First-principles data

Calculations on rock-salt YS with DFT (PBE) yield an electronic density of states near the Fermi level (within about 0.2 eV) of 0.459 states/eV per atom and an average electron speed at the Fermi level of 8.639 10⁵ m/s.
With DFT (PBEsol), we obtain for tetragonal YNi2B2C (I4/mmm, #139) a room-temperature resistivity of 29.2 uOhm cm. As measured, it has a resistivity of 36 μΩ cm (single crystal, 300 K).
Calculations on NaCl-type YAs (-3% biaxial strain in the (001) plane) with DFT (PBE) yield a volume per atom of 23.5 Å³ per atom. Measurements on unstrained YAs (Fm-3m) find a volume of 24.21 Å³/atom (diffraction).
Calculations on CaF2 (Fm-3m) (+0.5% uniaxial strain along [001]) with DFT (PBEsol) (remark: without LO-TO splitting) yield a highest-frequency Γ mode without LO–TO splitting of 320 cm^-1. When unstrained CaF2 (fluorite, Fm-3m) is measured, the highest zone-centre phonon is 323 cm⁻¹ (single crystal, 300 K, Raman spectroscopy).
Calculations on trigonal CaZn2P2 (P-3m1, #164) (-1% uniaxial strain along [0001]) with DFT (PBEsol) yield a softest optical mode frequency at q = 0 (negative if unstable) of 92.82 cm^-1, a κ_l,avg (300 K) of 7.128 W/(m K), a lattice thermal conductivity κ_⊥ (normal to c) at 300 K of 8.055 W/(m K), a lattice contribution to the c-axis thermal conductivity at 300 K of 5.275 W/(m K) and an average κ_L at 300 K (isotopically pure) of 7.370 W/(m K). When unstrained CaZn2P2 (P-3m1) is measured, the thermal conductivity is 3.3 W/(m K) (295 K, experimental lattice thermal conductivity).
Calculations on B2AlP2Sb (I-4m2) with DFT (PBEsol) yield an arithmetic mean of the Voigt and Reuss shear moduli of 76.44 GPa, a Young's modulus (Voigt–Reuss–Hill average) of 186.3 GPa, a C11 of 217.7 GPa, a C12 of 33.88 GPa, a C13 of 69.90 GPa and a C33 of 213.6 GPa.
Calculations on tetragonal Pb2TeSe (P4/mmm, #123) with DFT (PBEsol) (remark: doubtful: the cell and its end members may not have kept one structure) yield an energy of mixing ΔE_mix (reference states: PbSe and PbTe, both in space group Fm-3m) of 32.80 meV/atom.
Calculations on alpha-rhombohedral B with DFT (PBEsol) yield a theoretical band gap E_g of 1.32 eV. Experiment gives B (phase not stated) a band gap of 1.6 eV (298 K, indirect).
Calculations on zinc-blende InP (F-43m, #216) (at 2 GPa) with r²SCANh yield a theoretical band gap E_g of 1.77 eV. In the lab, InP (zincblende, F-43m) at ambient pressure shows a band gap of 1.42 eV (direct).
With r2SCAN meta-GGA, we obtain for trigonal Ag3Sb (P-3m1, #164) an electronic density of states near the Fermi level (within about 0.2 eV) of 0.300 states/eV per atom.
Calculations on antiperovskite La3InN with DFT (PBEsol) yield a volume per atom of 26.0 Å³ per atom. Experiment gives it a volume of 26.96 Å³/atom (diffraction).
Calculations on InGaAlP3 (P3m1) (+0.8% uniaxial strain along [0001]) with DFT-LDA yield a m_h* (harmonic average over directions) of 0.232 m_0, an energy relative to the unstrained structure of 0.596 meV/atom and a uniaxial stress (tension positive) of 1.140 GPa.
With r2SCAN meta-GGA, we obtain for cubic NbC a volume per atom of 11.3 Å³ per atom. Experiment gives it a volume of 11.16 Å³/atom (diffraction).
Calculations on trigonal SrMg2Sb2 (P-3m1, #164) (+2% biaxial strain in the (0001) plane) with WC yield a volume per atom of 30.5 Å³ per atom. In experiments on unstrained SrMg2Sb2 (P-3m1), the volume is 29.96 Å³/atom (diffraction).
Calculations on CaMg2P2 (P-3m1) with DFT-LDA yield a formation energy from the elements of -1.02 eV/atom.
Calculations on 8H-SiC (P6_3mc, #186) (started as P63mc (form 2)) with r2SCAN meta-GGA yield a theoretical min. direct gap of 3.310 eV. As measured, SiC (3C, F-43m) has a smallest direct gap of 6.0 eV (298 K).
Calculations on tetragonal Al2PSb (P-4m2, #115) (+0.75% uniaxial strain along [001]) with DFT (PBEsol) yield a lattice constant a of 4.091 angstrom, a c of 5.858 angstrom, a theoretical density of 3.501 g/cm³, an average nearest-neighbor distance of 2.472 angstrom, a smallest first-neighbour distance of phosphorus of 2.424 angstrom and a maximum first-shell bond length around phosphorus of 2.424 angstrom.
Calculations on L12 AuPd3 with PET-OMAD-S (machine-learned potential) yield an arithmetic mean of the Voigt and Reuss shear moduli of 39.98 GPa, a Young's modulus (Voigt–Reuss–Hill average) of 111.4 GPa, a C11 of 201.1 GPa, a C12 of 158.9 GPa, a C44 of 61.25 GPa and a Voigt-Reuss-Hill Poisson ratio ν_VRH of 0.393.
Calculations on B20 PtAl (P2_13, #198) with optB86b-vdW yield a volume per atom of 14.7 Å³ per atom.
Calculations on c-BP with PET-OMAD-S (machine-learned potential) yield an arithmetic mean of the Voigt and Reuss shear moduli of 133.7 GPa, a Young's modulus (Voigt–Reuss–Hill average) of 313.4 GPa, a C11 of 300.2 GPa, a C12 of 89.26 GPa, a C44 of 156.6 GPa and a Voigt-Reuss-Hill Poisson ratio ν_VRH of 0.173. Measurements on it find a shear modulus of 136 GPa, a Young's modulus of 324 GPa, a C11 of 315 GPa (cubic, single crystal, 298 K), a C12 of 100 GPa (293 K), a C44 of 160 GPa (293 K) and a Poisson's ratio of 0.19.
With PET-OMat-S (machine-learned potential), we obtain for hexagonal Ga2CS (P6_3/mmc, #194) a softest optical mode frequency at q = 0 (negative if unstable) of -25.04 cm^-1.
Calculations on Sc4SbP3 (Pm-3m) with DFT (PBEsol) yield a theoretical density of 4.149 g/cm³, an average nearest-neighbor distance of 2.703 angstrom, a lattice constant a of 5.405 angstrom, an avg. distance from Sb to its 6 NNs of 2.703 angstrom and an avg. distance from P to its 6 NNs of 2.703 angstrom.
With DFT (PBEsol), we obtain for zinc-blende ZnSe a volume per atom of 22.3 Å³ per atom. When it is measured, the volume is 22.55 Å³/atom (diffraction).
Calculations on trigonal MoVC (P3m1, #156) with DFT (PBEsol) yield a formation energy from the elements of -0.38 eV/atom.